Calculated properties

We ran r2SCAN on ZnPt3Si5 [C2/c] and found that its EFG V_zz (Zn) is 0.71 ×10²¹ V/m², its asymmetry parameter of the electric field gradient at Zn is 0.48, its magnitude of the Zn quadrupole coupling constant is 2.11 MHz and its frequency of the uppermost Zn NQR line is 0.606 MHz.

When Ca4NiSn8 [Pmm2] is calculated with r2SCAN, the plasma energy ħω_p is 4.15 eV, the Fermi velocity v_F (rms) is 6.08 ×10⁵ m/s, the ρ_0 × λ is 18.8 ×10⁻¹⁶ Ω m², the lowest plasma frequency ω_p is 2.69 eV, the maximum Drude plasma frequency is 5.12 eV and the product of resistivity and electron mean free path along the most favourable axis is 12.8 ×10⁻¹⁶ Ω m².

When ZrLi2I6 [R-3] is calculated with HSE06, the theoretical E_g (direct) is 2.63 eV, the bandgap calculated with spin–orbit coupling (SOC) is 2.19 eV and the theoretical SOC-corrected minimum direct gap is 2.26 eV.

We ran r²SCAN+rVV10 on C9H20Cl4N4O2Si [P21] and found that its energy above hull (E_hull) is 410 meV/atom, its cohesive energy is 4.05 eV/atom and its density ρ is 1.56 g/cm³.

When Au2Sr3Si4 [C2/m] is calculated with r2SCAN, the average Bader charge of Sr is 1.42 e, the average Bader charge of Au is -1.39 e and the average Bader charge of Si is -0.37 e.

We ran r²SCAN+rVV10 on C8H12I2 [C2/c] and found that its cell volume per atom is 11.6 Å3/atom. Experimentally, C8H12I2 (C2/c) has a volume of 12.20 Å³/atom (143 K, diffraction).

We ran r²SCAN+U on CrGd2BaO5 [Immm] and found that its cell volume per atom is 13.9 Å3/atom.

We ran r²SCAN+rVV10 on C6H12CuN6O10 [P-1] and found that its N_v at 300 K is 1.1e+21 cm⁻³, its splitting between the top valence band and the next same-spin band is 0.50 eV and its energy spacing ΔE between the α- and β-spin valence-band tops is 0.32 eV.

We ran r²SCAN with spin–orbit coupling on BiSrBaAt [R3m] and found that its spin-splitting energy ΔE (VB) is 0.00 meV, its spin splitting Δ_CB is 2 meV and its conduction-band spin-splitting coefficient α is 0.14 eV Å.

We ran HSE06 on NaCo2FeF8 [Cmmm] and found that its max. abs. magnetic moment per Fe atom (within atomic spheres) is 4.11 μ_B and its max. abs. magnetic moment per Co atom (within atomic spheres) is 2.63 μ_B.

When ErTb2K3S6 [C2/m] is calculated with r²SCAN+rVV10 (remark: 4f levels left out), the energy above hull (E_hull) is 1 meV/atom and the density ρ is 4.33 g/cm³.

We ran r2SCAN on Sr2RhPtSn4 [Amm2] and found that its unscreened free-carrier plasma energy ħω_p is 4.46 eV, its minimum unscreened plasma energy over polarizations is 3.83 eV, its lowest plasmon energy is 12.89 eV, its solar absorptance at zero transmittance is 47 %, its VLT (10 nm film) is 34 % and its hyperbolic bandwidth is 0.00 eV.

When NdSI [R-3m] is calculated with r²SCAN+rVV10, the effective hole mass parallel to the ab plane is 1.2 m₀ and the effective hole mass along the crystallographic c axis is 0.61 m₀.

We ran r2SCAN on NiMo3Ti4 [Pmmm] and found that its stiffness matrix element C11 is 253 GPa, its stiffness matrix element C12 is 143 GPa, its stiffness matrix element C13 is 139 GPa, its stiffness matrix element C22 is 214 GPa, its stiffness matrix element C23 is 161 GPa and its stiffness matrix element C33 is 246 GPa.

We ran r2SCAN on GaPt5Mn2 [Pbam] and found that its stiffness matrix element C11 is 320 GPa, its stiffness matrix element C12 is 126 GPa, its stiffness matrix element C13 is 165 GPa, its stiffness matrix element C22 is 322 GPa, its stiffness matrix element C23 is 175 GPa and its stiffness matrix element C33 is 278 GPa.

When Al2O3 [R-3] is calculated with r2SCAN, the stiffness matrix element C15 is 7.6 GPa.

When ZnRh2O4 [Fd-3m] is calculated with r2SCAN, the cell volume per atom is 11.1 Å3/atom. In experiments on it, the volume is 11.12 Å³/atom (diffraction).

When Ni2Y3Ge7 [Cmmm] is calculated with r2SCAN, the interband ε_2 at 3 eV is 15 and the interband ε_2 at 5 eV is 8.8.

When Cu4MnSc [F-43m] is calculated with r2SCAN, the interband ε_2 at 0.5 eV is 96, the interband ε_2 at 0.75 eV is 32, the interband ε_2 at 1 eV is 15, the interband ε_2 at 1.25 eV is 16, the interband ε_2 at 1.5 eV is 15 and the interband ε_2 at 2 eV is 17.

When TlCuSO5H [P2_1/m] is calculated with r²SCAN+U+rVV10, the avg. Bader vol. (Tl) is 28.4 Å³, the avg. Bader vol. (Cu) is 9.2 Å³, the avg. Bader vol. (H) is 1.8 Å³, the avg. Bader vol. (S) is 3.5 Å³ and the avg. Bader vol. (O) is 13.9 Å³.

We ran r²SCAN+rVV10 on VRb2BrCl6 [C2] and found that its splitting between the top valence band and the next same-spin band is 0.00 eV.

We ran r²SCAN+rVV10 on C14H22N2NiO4S4 [P-1] and found that its VB1–VB2 splitting is 0.09 eV.

We ran r2SCAN on YZr2Rh [Immm] and found that its bulk resistivity times mean free path along the axis where the product is largest is 18.1 ×10⁻¹⁶ Ω m².

We ran r2SCAN on CaAsF5 [P2_1/c] and found that its heat of formation is -3.02 eV/atom.